Calculated properties

In experiments on CrLuO4 (I41/amd), the volume is 12.71 Å³/atom (diffraction). scheelite-type CrLuO$_4$ was studied in GGA-PBEsol, where its V/N equals 11.1 A^3/atom.

Ag$_2$SiTe$_3$ [Imm2, #44] was studied in r²SCAN+rVV10, where its V/N equals 29.9 A^3/atom.

Within r²SCAN, FeLi$_2$O$_4$Pd [P2/m, #10] is found to have a V/N of 9.5 A^3/atom.

AgRbTe [P6$_3$/mmc, #194] was studied in r²SCAN, where its V/N equals 34.5 A^3/atom.

HScTe [P$\bar{6}$m2, #187] was studied in r²SCAN+rVV10, where its V/N equals 16.5 A^3/atom.

CH9P2O2N [P1] was studied in r²SCAN+D4, where its V/N equals 10.6 A^3/atom.

Cd$_2$Pd$_3$Zr [P$\bar{3}$m1, #164] was studied in r²SCAN, where its V/N equals 17.4 A^3/atom.

Experimentally, BeP2O6 (P21/c) has a volume of 11.51 Å³/atom (diffraction). Within r²SCAN+rVV10, beryllium polyphosphate (BeP$_2$O$_6$) [P6$_2$22, #180] is found to have a V/N of 23.3 A^3/atom.

In experiments on CuCl2 (C2/m), the volume is 21.92 Å³/atom (diffraction). Within r²SCAN+D4, cupric chloride (CuCl$_2$) [P2$_1$/c, #14] is found to have a V/N of 19.6 A^3/atom.

Fe$_2$P$_2$Sr [I4/mmm, #139] was studied in GGA-PBE, where its V/N equals 16.6 A^3/atom.

Within r²SCAN, BCr$_3$P$_2$V$_3$ [P$\bar{6}$2m, #189] (non-spin-polarized) is found to have a V/N of 11.1 A^3/atom.

Within r²SCAN+rVV10, Au$_2$BrRb$_3$ [I4/mmm, #139] is found to have a V/N of 40.1 A^3/atom.

Within r²SCAN+rVV10, spinel magnesium scandium selenide [Fd$\bar{3}$m, #227] is found to have a V/N of 24.7 A^3/atom.

Within GGA-PBEsol, Sc6FeCo [Amm2] is found to have a V/N of 19.4 A^3/atom.

Experiment gives CsCu3O2 (P-3m1) a volume of 21.65 Å³/atom (diffraction). CsCu$_3$O$_2$ [P6$_3$/mmc, #194] was studied in r²SCAN, where its V/N equals 21.4 A^3/atom.

BiLa$_2$ [I4/mmm, #139] was studied in r²SCAN, where its V/N equals 34.5 A^3/atom.

Within r²SCAN, Lu$_{12}$Ni$_5$Pd$_2$ [Imm2, #44] is found to have a V/N of 21.6 A^3/atom.

Within r²SCAN+rVV10, copper germanium telluride (Cu$_2$GeTe$_3$) [Cc, #9] is found to have a V/N of 26.4 A^3/atom.

Ca$_4$O$_9$U$_2$ [P3c1, #158] was studied in r²SCAN, where its V/N equals 14.8 A^3/atom.

Within r²SCAN, CuGeMn [R3m, #160] is found to have a V/N of 16.0 A^3/atom.

Within r²SCAN, potassium titanium chloride (KTiCl3) [Pnma] is found to have a V/N of 25.8 A^3/atom.

La$_5$Ni$_2$Sn [Ima2, #46] was studied in GGA-PBEsol, where its V/N equals 27.0 A^3/atom.

Within r²SCAN, KO$_6$Pt$_3$ [Cmmm, #65] is found to have a V/N of 12.2 A^3/atom.

Within r²SCAN, NaLuW2O8 [I-4] is found to have a V/N of 12.3 A^3/atom.